First-principles data

Compound & Symmetry & Case & Functional & Cell volume per atom [Å3/atom] & observed \\
\hline
GaO & Immm & - & PBEsol & 13.4 & - \\
SiSn & P63mc & -2% biaxial strain in the (0001) plane & HSE06 & 26.3 & - \\
D019 Ti3Sn & P63/mmc & - & PBEsol & 17.4 & - \\
KLi₂F₃ & Immm & (010)-plane biaxial strain: -1.6% & r2SCAN & 11.2 & - \\
LiAlSi & F4̄3m & - & LDA & 16.7 & volume = 17.38 Å³/atom (diffraction) \\
Ba₃NiO₄ & R3̄c & - & PBEsol & 17.8 & - \\
1T-PdSe₂ & - & - & PET-MAD-S 1.6 (machine-learned potential) & 20.2 & PdSe2 (Pbca): volume = 21.20 Å³/atom (diffraction) \\
NiRh₂Zn₃ & P4/mmm & - & optB88-vdW & 13.2 & - \\
SiC & Imm2 & (100)-plane biaxial strain: +0.8% & PET-OMat-S (machine-learned potential) & 11.2 & unstrained SiC (24-layer polytype, R3m): volume = 10.37 Å³/atom (diffraction) \\
TiTa₂C₂ & Immm & - & r2SCAN & 12.7 & - \\
BeO & F-43m & at 4 GPa & WC & 6.7 & BeO (P63mc) at ambient pressure: volume = 6.90 Å³/atom (diffraction) \\
AlScN₂ & C2/m & (100)-plane biaxial strain: +1.5% & r2SCAN & 10.2 & - \\
KCO₃ & R3̄c & - & r2SCAN & 17.4 & KCO3 (P21/c): volume = 15.33 Å³/atom (diffraction) \\
MgTiCuZn & F-43m & at 5 GPa & PET-OMat-S (machine-learned potential) & 14.7 & - \\
Ni₄BC & P4/mmm & - & HSE06 & 9.0 & - \\
PtNi₄ & I4/m & - & PET-OMat-S (machine-learned potential) & 11.8 & - \\
Ga₃AlPBiAs₂ & Pm & - & BEEF-vdW & 25.4 & - \\
Ag2CdI4 & P-42m & - & optB88-vdW & 38.7 & - \\
PdSnS₄ & C2/m & - & PET-OMAD-S+D3(BJ) (machine-learned potential) & 19.0 & - \\
Ag5BiF8 & C2/m & - & PBEsol & 16.1 & - \\
Na₄In₂PSb & Amm2 & - & HSE12s & 26.5 & - \\
Sc₂HfAu & P4/mmm & - & r2SCAN & 21.4 & - \\
MgPt₆Si & P4/mmm & - & LDA & 14.4 & - \\
Ta4ZrNbW2Co4 & Amm2 & - & PBEsol & 15.0 & - \\
Cd₂HgZnSe₄ & Cm & (001)-plane biaxial strain: -1.6% & r2SCAN & 27.0 & - \\
RbAuICl & R3m & - & PBEsol & 49.2 & - \\
cinnabar (HgS) & P3221 & - & MACE-MPA-0+D3(BJ) (machine-learned potential) & 23.9 & volume = 23.55 Å³/atom (diffraction) \\
B₄N₃P & P3m1 & - & PBEsol & 7.1 & - \\
La₃InO & P4/mmm & - & MACE-MPA-0 (machine-learned potential) & 25.8 & - \\
C & Fd3̄m & uniaxial strain ∥ [111]: +2.4% & LDA & 5.7 & unstrained C (Fd-3m): volume = 5.67 Å³/atom (293 K, diffraction) \\
vulcanite CuTe & Pmmn & - & LDA & 21.1 & volume = 21.37 Å³/atom (diffraction) \\
Ca4MgCdPd4 & C2/m & - & r2SCAN & 22.6 & - \\